How well do first-principles methods describe TmCuSi (P63/mmc)?

### Volume
| source | value | notes |
|---|---|---|
| measured | 17.69 Å³/atom | diffraction |
| DFT (r2SCAN) | 17.73 Å³/atom | calculated |
| DFT (PBE) | 17.99 Å³/atom | calculated |